DFT-r2SCAN predicts that AlPO3Se [P1] has a static relative permittivity of 5.
DFT-r2SCAN predicts that CaCdAsH [P63mc] (+1.5% uniaxial strain along [11-20], other dimensions held) has a static relative permittivity of 16.
DFT-r2SCAN gives Cs2KAlCl6 [#225] a static relative permittivity of 7.
DFT-PBEsol predicts that thortveitite (Sc2Si2O7) (uniaxial strain ε = +1% along [001]) has a static relative permittivity of 11.
DFT-PBEsol predicts that corundum-type Ga2O3 (uniaxial strain ε = +1.5% along [1-100]) has a static relative permittivity of 15. When Ga2O3 (alpha, corundum, R-3c) is measured, the static permittivity is 12.14 (film, in the basal plane, 300 K, infrared ellipsometry with LST relation).
DFT-PBEsol predicts that TlInPbBr2I2 [Cm] has a static relative permittivity of 22.
DFT-PBEsol gives chalcopyrite BeGeN2 a static relative permittivity of 9.
DFT-PBEsol gives CdPbC4N4S4 [#5] a static relative permittivity of 9.
DFT-r2SCAN gives CdBe4S4Se [#119] a static relative permittivity of 8.
AM05 predicts that SrSiO3 [Pm-3m] (at 15 GPa) has a static relative permittivity of 14. Measurements on SrSiO3 (C2/c) at ambient pressure find a static permittivity of 7 (approximate value).
DFT-r2SCAN predicts that GaNbO4 [C2/m] has a static relative permittivity of 15.
DFT-r2SCAN predicts that RbLi2BiBr3Cl3 [#1] ((100)-plane biaxial strain: +1%) has a static relative permittivity of 10.
DFT-r2SCAN gives enargite-type Cu3PS4 ((010)-plane biaxial strain: -1.5%) a static relative permittivity of 10.
DFT-r2SCAN predicts that K2Ag2Cd2SeS3 [P1] has a static relative permittivity of 9.
DFT-PBEsol gives BeMg3SeTeS2 [#8] a static relative permittivity of 8.
DFT-PBEsol gives KBaSb [#216] a static relative permittivity of 10.